How well do first-principles methods describe C4H6N4O7 (P-1)?

### Volume
| source | value | notes |
|---|---|---|
| r2SCAN+rVV10 | 9.14 Å³/atom | calculated |
| lab | 9.57 Å³/atom | 100 K, diffraction |